Simulation summary

| formula | symmetry | system | theory | remark | highest-frequency Γ mode without LO–TO splitting [1/cm] | experimental value |
|---|---|---|---|---|---|---|
| Ge$_{2}$N$_{8}$Si$_{3}$Sn | Pm | - | PBEsol | without LO-TO splitting | 989 | - |
| Ti$_{2}$Zr | P6/mmm | +1.5% biaxial strain in the (0001) plane | SevenNet-0 (machine-learned potential) | without LO-TO splitting | 132 | - |
| GeSe | - | free-standing 2D crystal | MACE-MPA-0 (machine-learned potential) | doubtful: it relaxed to a cell whose proportions differ from the given one's by over 8%; without LO-TO splitting | 222 | - |
| wurtzite AlN | P63mc | at 3 GPa | r2SCAN+D4 | without LO-TO splitting | 757 | AlN (F-43m): highest zone-centre phonon = 646 cm⁻¹ (film, infrared spectroscopic ellipsometry) |
| SSeZn$_{2}$ | P3m1 | +1.5% biaxial strain in the (0001) plane | PBEsol | without LO-TO splitting | 327 | - |
| Cd$_{4}$S$_{3}$Te | P3m1 | - | r2SCAN | without LO-TO splitting | 290 | - |
| α-Pt$_{2}$Si | - | - | CHGNet 0.3.0 (machine-learned potential) | doubtful; without LO-TO splitting | 229 | - |
| Rb2PdF6 | Fm-3m | -1% biaxial strain in the (001) plane | PBEsol | without LO-TO splitting | 592 | - |
| C$_{3}$CrMoTa | P3m1 | - | MACE-MPA-0 (machine-learned potential) | without LO-TO splitting | 571 | - |
| F$_{6}$K$_{2}$Si | Fm$\bar{3}$m | +1% biaxial strain in the (111) plane, other dimensions held | LDA | without LO-TO splitting | 745 | unstrained F6K2Si (cubic, Fm-3m): highest zone-centre phonon = 722 cm⁻¹ (powder, infrared and INS) |
| As$_{5}$Hf$_{5}$O$_{2}$ | C2/m | - | MACE-MPA-0 (machine-learned potential) | without LO-TO splitting | 409 | - |
| CdCuO$_{4}$Zn$_{2}$ | Pm | - | MACE-MPA-0 (machine-learned potential) | without LO-TO splitting | 513 | - |
| MgO$_{6}$Sn$_{2}$Zn | R3 | - | PBEsol | without LO-TO splitting | 611 | - |
| HgTe$_{2}$Zn | P3m1 | - | rev-vdW-DF2 | without LO-TO splitting | 199 | - |
| BrClK$_{2}$ | P4/mmm | - | PBE+D3 | without LO-TO splitting | 133 | - |
| KTaO3 | Pm-3m | +1% biaxial strain in the (001) plane | PBE | without LO-TO splitting | 507 | unstrained KTaO3 (cubic perovskite, Pm-3m): highest zone-centre phonon = 838 cm⁻¹ (232 K, infrared reflectance) |